crystal & space group & system & method & result & measured \\
\hline
Sc2YN3 & No. 63 & keeping the Sc2InN3 lattice & HSE & theoretical direct band gap 0.925 eV & - \\
GaMoO4F & No. 129 & pressure: 12 GPa & HSE & theoretical direct band gap 4.832 eV & - \\
YScAlN3 & No. 156 & ε_[0001] = +2%, uniaxial & GW (G0W0 from PBE) & theoretical direct band gap 2.335 eV & - \\
MgAs2O6 & No. 162 & - & QSGW & theoretical direct band gap 7.219 eV & - \\
CuInS2 (copper indium sulfide) & No. 156 & - & HSEsol & theoretical direct band gap 1.801 eV & CuInS2 (chalcopyrite, I-42d): band gap 1.5 eV \\
ordered Mg0.5Zn0.5O & No. 65 & - & HSE & theoretical direct band gap 3.781 eV & Mg0.5Zn0.5O (alloy, P63mc): band gap 4.5 eV (film) \\
ordered In0.5Ga0.5SeI & No. 8 & under biaxial strain of -1.5% in the (010) plane & r²SCAN & theoretical direct band gap 1.440 eV & - \\
KCoSe2 & No. 160 & - & HISS+SOC & theoretical direct band gap 2.481 eV & - \\
ScAgSe2 & No. 164 & pressure: 3 GPa & PBE0 & theoretical direct band gap 2.509 eV & - \\
SrNiTeO6 & No. 149 & under biaxial strain of +1.2% in the (0001) plane & MGGAC & theoretical direct band gap 1.944 eV & - \\
WOCl4 (tungsten oxytetrachloride) & No. 79 & under biaxial strain of -0.5% in the (001) plane & HSEsol & theoretical direct band gap 2.937 eV & - \\
rock-salt cadmium sulfide & No. 225 & - & HSE & theoretical direct band gap 2.746 eV & CdS (P63mc): band gap 2.4 eV (295 K) \\
ZnO2 & Pa-3 & +1% biaxial strain in the (110) plane & GW (G0W0 from HSE06) & theoretical direct band gap 5.655 eV & - \\
RbGaH4 & No. 216 & - & HSE & theoretical direct band gap 6.088 eV & - \\
In2Ga4PSb5 & No. 156 & keeping the In2Ga4PAs5 lattice & HISS & theoretical direct band gap 0.623 eV & - \\
NaBO2 (sodium metaborate) & No. 15 & - & PBEsol0 & theoretical direct band gap 7.495 eV & - \\
ZnPb3O4 & No. 25 & - & HSE & theoretical direct band gap 3.180 eV; hole effective mass m_h* harmonically averaged over directions 1.314 m_0 & - \\
LiYSe2 & No. 141 & keeping the LiYS2 lattice & r²SCAN & theoretical direct band gap 1.727 eV & - \\
ordered W0.25Mo0.75Se2 & No. 187 & ε_[11-20] = +1.5%, uniaxial & r2SCAN+rVV10 & theoretical direct band gap 1.313 eV & - \\
chalcopyrite magnesium silicon arsenide & - & under biaxial strain of -1.5% in the (001) plane & r²SCAN & theoretical direct band gap 1.670 eV & unstrained MgSiAs2 (I-42d): band gap 1.83 eV \\
MgIn2ZnF6 & Fm-3m & - & HSE & theoretical direct band gap 3.617 eV & - \\
RbLi2SbBr6 & No. 148 & under biaxial strain of +1.6% in the (0001) plane, other dimensions fixed & DSH & theoretical direct band gap 5.011 eV & - \\
LiTiRuSb & No. 216 & - & M08-SO & theoretical direct band gap 4.514 eV & - \\
BeZn3Se3Te & No. 156 & - & WC & theoretical direct band gap 0.642 eV & - \\
CsInSe2 & No. 119 & keeping the CsInTe2 lattice & DFT-LDA & theoretical direct band gap 0.547 eV & - \\
B4P3Sb & Amm2 & - & GGA-PBEsol & theoretical direct band gap 0.494 eV & - \\
ordered RbNa0.5Li0.5S & No. 115 & - & vdW-DF-cx & theoretical direct band gap 2.791 eV & - \\
T2-MgAl2C2 & P-3m1 & - & DFT-LDA & theoretical direct band gap 2.986 eV & - \\
LiNbO3-type ZnGeO3 & R3c & - & HSE & theoretical direct band gap 3.694 eV & - \\
NaHS & P21/m & - & HSE & theoretical direct band gap 4.344 eV & - \\
Sr2PdH4 & No. 139 & - & GGA-PBEsol & theoretical direct band gap 1.252 eV & - \\
monoclinic zirconia & - & pressure: 10 GPa & r²SCAN & theoretical direct band gap 4.707 eV & ZrO2 (monoclinic, P21/c) at ambient pressure: smallest direct gap 5.3 eV (electron energy loss spectroscopy) \\